Calculated properties

cubic perovskite lithium barium fluoride | HSEsol (remark: of the electrons alone, at long wavelengths) | index of refraction (n): 1.58 | birefringence magnitude: 0.000; vs lab value: refractive index 1.64 (at 193 nm)
scandium aluminate perovskite | revPBE+D3 | isotropic shear modulus: 125 GPa | aggregate Young's modulus: 314 GPa | isotropic Poisson ratio ν: 0.255 | c11: 435 GPa | c12: 146 GPa | c13: 132 GPa; vs lab value: shear modulus 140 GPa (perovskite, isotropic aggregate)
stephanite (Ag5S4Sb) | LAK | formation energy: -0.3 eV/atom
Ru-Ga compound RuGa2 [#70] | vdW-DF3-opt2 | formation energy: -0.4 eV/atom; vs lab value: formation enthalpy -123 kJ/mol (give or take 0.017, by direct synthesis calorimetry)
γ-tungsten oxide (W18O49) | B3LYP | unit cell dimension a: 14.137 Å | length of lattice vector b: 3.796 Å | lattice parameter c: 17.833 Å | angle β between lattice vectors a and c: 110.57 degrees; vs lab value: a = 18.329, b = 3.784, c = 14.037 Å (polycrystal, powder X-ray diffraction, on the paper's own axes)
orthorhombic barium orthosilicate | LDA | computed VBM–CBM gap: 4.9 eV
C15 LaRh2 | rev-vdW-DF2 | volume per atom: 19 A^3/atom; vs lab value: volume 18.49 Å³/atom (diffraction)
ZrGeTe4 [Cmc21] | r²SCAN-L | computed VBM–CBM gap: 0.6 eV; vs lab value: optical gap 0.5 eV (roughly, an indirect gap, at room temperature, from a Tauc plot, on bulk flakes)